First-principles data

Within r2SCAN meta-GGA, the Fe2Hf3Si4(010) surface (C2/m) (3.9 Å film) is found to have a magnetization M of 0.43 μB per atom.
Within r2SCAN meta-GGA, VFe2Ni3 (P4/mmm) is found to have a magnetization M of 1.18 μB per atom.
A thin film exposing the (100) face of Cs2MoOF5 (about 10 Å thick ({110} on the underlying cubic axes), with Br for the outermost F) was studied in DFT (PBEsol), where its magnetization M equals 0.11 μB per atom.
the Sc2MnRh3(100) surface (Cmmm) (4.4 Å film) was studied in DFT-LDA, where its magnetization M equals 0.74 μB per atom.
Within r2SCAN meta-GGA, the Co3Zn(11-20) surface (P-6m2) (5.0 Å film) is found to have a magnetization M of 1.38 μB per atom.
the DyAl(110) surface (Pm-3m) (5.0 Å film) was studied in DFT-LDA (remark: doubtful: the cells may be in different spin or electronic states, so their differences needn't come from the stated change), where its magnetization M equals 2.59 μB per atom.
Within r2SCAN meta-GGA, FeRuZn6 (Cmcm) (remark: not the ground state) is found to have a magnetization M of 0.26 μB per atom.
the MoRu4Co(11-20) surface (P-6m2) (6.7 Å film) was studied in HSE06 hybrid DFT, where its magnetization M equals 0.89 μB per atom.
Within TASK, a sheet of CrAlSe3 (P21/m) (2 layers) is found to have a magnetization M of 0.60 μB per atom.
Within HISS, the Co2Pt2Cu(110) surface (Imm2) (6.4 Å film) (remark: doubtful: the run may have ended in a false, metastable or unconverged electronic or spin state) is found to have a magnetization M of 1.03 μB per atom.
MnZnF4 (P21/c) was studied in r2SCAN meta-GGA (remark: not the ground state), where its magnetization M equals 0.83 μB per atom.
A 2D sheet of O3-CoO2 (1 layer) was studied in HSE06+D3(BJ), where its magnetization M equals 0.33 μB per atom.
the RhCo(110) surface (I4_1/amd) (5.1 Å film) was studied in HSE06 hybrid DFT, where its magnetization M equals 1.65 μB per atom.
Within HISS, the Fe3Si4(010) surface (C2/m) (3.6 Å film) is found to have a magnetization M of 1.21 μB per atom.
Within DFT (PBEsol), the Co2Ni8Zn(100) surface (C2/m) (6.1 Å film) is found to have a magnetization M of 0.79 μB per atom.
A 2D sheet of CrPd2O6 (C2/m) (1 layer) was studied in HISS, where its magnetization M equals 0.22 μB per atom.
Within DFT (PBEsol), CrMnSb2O8 (Cmmm) (remark: not the ground state) is found to have a magnetization M of 0.55 μB per atom.
The (010) surface of Pt6NiZn2 (Fmmm) (11.2 Å film) was studied in DFT (PBEsol), where its magnetization M equals 0.11 μB per atom.
Experimentally, CrFeCoGe (F-43m) has a saturation moment per atom of 0.7625 μB (polycrystal, 1.8 K, VSM). LiMgPdSn-type CrFeCoGe was studied in DFT (PBEsol), where its magnetization M equals 0.75 μB per atom.
the Sr2Mn3As2O2(100) surface (I4/mmm) (3.9 Å film) was studied in vdW-DF, where its magnetization M equals 1.23 μB per atom.
Within r2SCAN meta-GGA, the MnAu2Ag6(001) surface (C2/m) (12.1 Å film) is found to have a magnetization M of 0.52 μB per atom.
the Cr3Si4(110) surface (I4/mmm) (4.3 Å film) was studied in DFT-LDA, where its magnetization M equals 0.00 μB per atom.
Within r2SCAN meta-GGA, the Ti2WCo3Ge3(010) surface (Amm2) (15.7 Å film) is found to have a magnetization M of 0.29 μB per atom.
the MnHfSb2(10-10) surface (P-3m1) (13.7 Å film) was studied in BLYP, where its magnetization M equals 0.87 μB per atom.